Simulation summary

Compound; Space group; Case; Method; Remark; Result; measured
KCd2InSe4; I-42m; -; DFT (PBEsol); without LO-TO splitting; highest optical phonon frequency at Γ 212 1/cm; -
IrCuSn₄; #123; -; r2SCAN meta-GGA; -; "ρ 9.335 g cm⁻³; average nearest-neighbor distance 2.764 Å; a-axis length 4.551 Å; c lattice constant 6.274 Å; Cu-site bond length averaged over the 8 nearest neighbours 2.763 Å"; -
RuRh₇; #225; -; PET-OMAD-S (machine-learned potential); -; lowest optical-branch frequency at the BZ center (negative for an imaginary mode) 133.2 1/cm; -
wolframite-type InVO4; P2/c; +3% biaxial strain in the (001) plane; HSE06 hybrid DFT; -; calculated min. direct gap 3.018 eV; -
ordered ZnS₀.₇₅Se₀.₂₅; #156; -; TPSS; -; calculated min. direct gap 1.772 eV; -
Sn₅Ge₂Pb₃; #44; -; optB88-vdW; doubtful: it includes the strain energy of another functional's geometry; formation enthalpy 0.15 eV per atom; -
Na₂Ni₃Se₄; #69; -; r2SCAN+rVV10; -; V/N 19.8 Å³/atom; -
Ag4SiGeS6; Cm; -; vdW-DF3-opt1; doubtful: it includes the strain energy of another functional's geometry; formation enthalpy -0.34 eV per atom; -
chalcopyrite CdSnSb₂; -; -; HISS+SOC; doubtful: the gap is so narrow that the bands may be crossed or inverted; calculated band gap Eg 0.13 eV; -
ordered CuGa₀.₅Al₀.₅O₂; #51; -; DFT (PBEsol); -; Debye temperature from elastic constants 539.7 K; -
PbZn3Se4; R3m; -; r2SCAN meta-GGA; -; electron effective mass 0.62 m_0; -
BeO; P42/mnm; +1.5% uniaxial strain along [100]; MACE-MPA-0+D3(BJ) (machine-learned potential); -; "strain energy per atom 1.423 meV per atom; stress along the uniaxial loading direction (positive for tension) 4.281 GPa"; -
MgGa2S2Te2; C2; -; r2SCAN meta-GGA; -; total (electronic + ionic) dielectric constant 9.4; -
ZrClBr2; Ama2; -; r2SCAN+rVV10; -; mean density of states in a window of roughly ±0.4 eV centred on EF 0.560 states/eV per atom; -
MnNi7; Fm-3m; -; r2SCAN meta-GGA; -; "ρ 8.931 g cm⁻³; average nearest-neighbor distance 2.483 Å; a-axis length 7.023 Å; Mn-site bond length averaged over the 12 nearest neighbours 2.483 Å"; -
Ba₃MgO₄; #47; -; r2SCAN meta-GGA; doubtful; electron effective mass 0.57 m_0; -
RuB; P-6m2; -2% biaxial strain in the (10-10) plane; HSE06 hybrid DFT; -; lowest optical-branch frequency at the BZ center (negative for an imaginary mode) 575.4 1/cm; -
Li₄CuNCl₂; #71; -; DFT (PBEsol); without LO-TO splitting; highest optical phonon frequency at Γ 817 1/cm; -
orthorhombic RuB₂; -; +1% biaxial strain in the (100) plane; HISS; -; calculated band gap Eg 0.00 eV; unstrained RuB2 (Pmmn): band gap = 0 eV (a metal, no gap)
hexagonal ZrO; #189; +5.4% shear strain between [0001] and [1-100]; HSE03; without LO-TO splitting; highest optical phonon frequency at Γ 548 1/cm; -
Ba₂LaNbO₆; #12; +2% uniaxial strain along [100], other dimensions held; r2SCAN meta-GGA; -; lowest optical-branch frequency at the BZ center (negative for an imaginary mode) 22.32 1/cm; -
CaAuB; P-6m2; -; r2SCAN meta-GGA; -; formation enthalpy -0.17 eV per atom; -
NaCaAlH₆; #216; -; r2SCAN meta-GGA; -; "ρ 1.754 g cm⁻³; average nearest-neighbor distance 1.901 Å; a-axis length 7.139 Å; Ca-site bond length averaged over the 12 nearest neighbours 2.525 Å"; -
MoO₃; #113; -; HSE06 hybrid DFT; -; formation enthalpy -1.87 eV per atom; MoO3 (Pnma): formation enthalpy = -745.3 kJ/mol, or -1.931 eV/atom (298 K, Kubaschewski thermochemical tables)
ordered Mg₀.₈Zn₀.₂O; #139; +2.4% biaxial strain in the (001) plane; r2SCAN meta-GGA; -; V/N 9.6 Å³/atom; -
MgZn₂Se₃; #157; -; evGW@r2SCAN; -; calculated band gap Eg 3.43 eV; -
RhSn₂; #225; -2% biaxial strain in the (001) plane; HISS; -; calculated band gap Eg 0.00 eV; unstrained RhSn2 (C16, I4/mcm): band gap = 0 eV (a metal, no gap)
La₂PtPdP₂; #187; -1% biaxial strain in the (0001) plane; r2SCAN meta-GGA; -; lowest optical-branch frequency at the BZ center (negative for an imaginary mode) 50.67 1/cm; -
cotunnite (PbCl2); Pnma; at 4 GPa; DD-r2SCANH; -; calculated min. direct gap 5.549 eV; PbCl2 (Pnma): band gap = 4.86 eV (probably a direct gap, at an unstated temperature, from optical spectra, on microcrystals embedded in NaCl)
Ru2Si; Fm-3m; at 8 GPa; HSE06 hybrid DFT; -; "mean density of states in a window of roughly ±0.2 eV centred on EF 0.780 states/eV per atom; ⟨vF⟩ 6.280 10⁵ m/s"; -
Mn₂N; #194; +3.6% biaxial strain in the (0001) plane, other dimensions held; vdW-DF-cx; -; "mean density of states in a window of roughly ±0.2 eV centred on EF 0.890 states/eV per atom; strain energy per atom 48.52 meV per atom; average in-plane normal stress (+ tensile, − compressive) 23.45 GPa"; -
TaVSn; #74; -; MACE-MPA-0 (machine-learned potential); -; bulk modulus B 178 GPa; -